First-principles data

ordered In0.875Ga0.125Se0.875S0.125 in #6 by HSE06+D3(BJ) -> computed largest spacing between adjacent energy levels near the Fermi level 1.240 eV, computed E_gap (HOMO-LUMO) 1.240 eV
BaLa2O4 in #227 by HISS -> computed largest spacing between adjacent energy levels near the Fermi level 5.542 eV, computed E_gap (HOMO-LUMO) 5.542 eV
β-gallium(II) sulfide in #194, Na replacing Ga (Na_Ga), substituted fraction x = 1/16 by r2SCAN+D3(BJ) -> computed largest spacing between adjacent energy levels near the Fermi level 0.740 eV, computed E_gap (HOMO-LUMO) 0.740 eV; vs measured: undoped GaS (P63/mmc): band gap 2.55 eV (derivative of transmittance and reflectance spectra)
rutile tin dioxide in #136 by MGGAC -> computed largest spacing between adjacent energy levels near the Fermi level 2.397 eV, computed E_gap (HOMO-LUMO) 2.397 eV; vs measured: band gap 3.5 eV (approximate)
AgC4N3 in Ima2 by HSE06+D3(BJ) -> computed largest spacing between adjacent energy levels near the Fermi level 4.699 eV, computed E_gap (HOMO-LUMO) 4.699 eV
Al5NP4 in #82, neutral vacancy on the P sublattice (V_P), supercell size: 30 atoms by RS-DDH -> computed largest spacing between adjacent energy levels near the Fermi level 0.873 eV, computed E_gap (HOMO-LUMO) 0.632 eV, total magnetic moment per cell 1 μ_B, maximum local spin moment 0.069 μ_B
Ag4TiSe4 in I-4, Te substituting for Se, 1 in 20 by DFT-HSE06 -> computed largest spacing between adjacent energy levels near the Fermi level 1.938 eV, computed E_gap (HOMO-LUMO) 1.938 eV
ordered Cd0.25Hg0.75S0.5Te0.5 in #38, neutral vacancy on the S sublattice (V_S), supercell size: 32 atoms by PBEsol0 -> computed largest spacing between adjacent energy levels near the Fermi level 1.491 eV, computed E_gap (HOMO-LUMO) 1.491 eV
SSeSi in #65, As replacing Se (As_Se), substituted fraction x = 1/16 by HSE06+D3(BJ) (remark: doubtful) -> computed largest spacing between adjacent energy levels near the Fermi level 1.778 eV
SSe2Te3Zn6 in #8, Sb replacing Se (Sb_Se) (site 2 of 2), substituted fraction x = 1/4 by HISS (remark: doubtful: the cell isn't fully relaxed) -> computed largest spacing between adjacent energy levels near the Fermi level 0.718 eV, computed E_gap (HOMO-LUMO) 0.000 eV, total magnetic moment per cell 0.500 μ_B, maximum local spin moment 0.149 μ_B
O6SbScZn2 in #146, Bi replacing Sb (Bi_Sb), substituted fraction x = 1/4 by DFT-HSE06 -> computed largest spacing between adjacent energy levels near the Fermi level 3.715 eV, computed E_gap (HOMO-LUMO) 3.715 eV
AgBr6Cs2Cu in #139, Ba replacing Cs (Ba_Cs), 12.5% Ba-doped by DFT-r2SCAN (remark: doubtful) -> computed largest spacing between adjacent energy levels near the Fermi level 2.156 eV
Ca2AlBiO6 in P21/c, Sb substituting for Bi, 1 in 4 by r2SCAN0 -> computed largest spacing between adjacent energy levels near the Fermi level 4.442 eV, computed E_gap (HOMO-LUMO) 4.442 eV
PbCd2Te3 in P1, neutral Pb-on-Cd antisite (site 1 of 4), 36-atom cell by PBEsol0 -> computed largest spacing between adjacent energy levels near the Fermi level 1.683 eV, computed E_gap (HOMO-LUMO) 1.683 eV
Y2ScInN4 in Pmm2, neutral Y vacancy (site 2 of 2), 32-atom cell by DD-RSH-CAM -> computed largest spacing between adjacent energy levels near the Fermi level 1.539 eV, computed E_gap (HOMO-LUMO) 0.000 eV
Ag9BS6 in P1 by DFT-HSE06 -> computed largest spacing between adjacent energy levels near the Fermi level 1.201 eV, computed E_gap (HOMO-LUMO) 1.201 eV
Li2O6SiTe in #146 by DFT-HSE06 -> computed largest spacing between adjacent energy levels near the Fermi level 5.561 eV, computed E_gap (HOMO-LUMO) 5.561 eV
AgBiP2S6 in #2, Sb replacing Bi (Sb_Bi), substituted fraction x = 1/4 by DFT-HSE06 -> computed largest spacing between adjacent energy levels near the Fermi level 2.163 eV, computed E_gap (HOMO-LUMO) 2.163 eV; vs measured: undoped AgBiP2S6 (P-1): band gap 1.7 eV (powder, 295 K, diffuse reflectance)
LaAgSeTe in R-3m, N substituting for Se, 1 in 8 by DFT-HSE06 -> computed largest spacing between adjacent energy levels near the Fermi level 2.231 eV, computed E_gap (HOMO-LUMO) 0.000 eV
magnesium sesquicarbide (Mg2C3) in #58, Ba replacing Mg (Ba_Mg), substituted fraction x = 1/12 by DFT-r2SCAN -> computed largest spacing between adjacent energy levels near the Fermi level 1.637 eV, computed E_gap (HOMO-LUMO) 1.637 eV
ordered In0.6Al0.4N in #166, neutral vacancy on the N sublattice (V_N) (site 3 of 3), supercell size: 40 atoms by DFT-HSE06 -> computed largest spacing between adjacent energy levels near the Fermi level 1.572 eV, computed E_gap (HOMO-LUMO) 0.000 eV; vs measured: In0.6Al0.4N (alloy, P63mc): optical gap 2.3 eV (film, 298 K, apparent gap, high residual carrier concentration, optical transmittance)
NiPt2Si3Ti3 in #156, neutral vacancy on the Pt sublattice (V_Pt) (site 2 of 2), supercell size: 36 atoms by HISS -> computed largest spacing between adjacent energy levels near the Fermi level 0.887 eV, computed E_gap (HOMO-LUMO) 0.887 eV
lead metastannate (PbSnO3) in #148 by DFT-HSE06 -> computed largest spacing between adjacent energy levels near the Fermi level 4.304 eV, computed E_gap (HOMO-LUMO) 4.304 eV; vs measured: PbSnO3 (Fd-3m): band gap 2.8 eV (powder, UV-vis diffuse reflectance)
CaCoF5 in #15, Bi replacing Ca (Bi_Ca), substituted fraction x = 1/4 by optB86b-vdW (remark: not the ground state) -> computed largest spacing between adjacent energy levels near the Fermi level 0.828 eV, computed E_gap (HOMO-LUMO) 0.000 eV